MACE-MPA-0 (machine-learned potential) gives YTiO3 in P6_3/mmc, #194 a mean atomic volume of 12.9 Å³/atom. Experimentally, YTiO3 (Pnma) has a volume of 11.55 Å³/atom (293 K, diffraction).

PBE predicts that ZrTi3O8 in P-4m2 has a formation enthalpy of -3.15 eV/atom.

LDA gives a sheet of HfZrP2I2 an ionization potential of 4.79 eV.

r2SCAN predicts that HfNb5Ti4Si6 in Amm2, #38 has a theoretical Eg of 0.00 eV.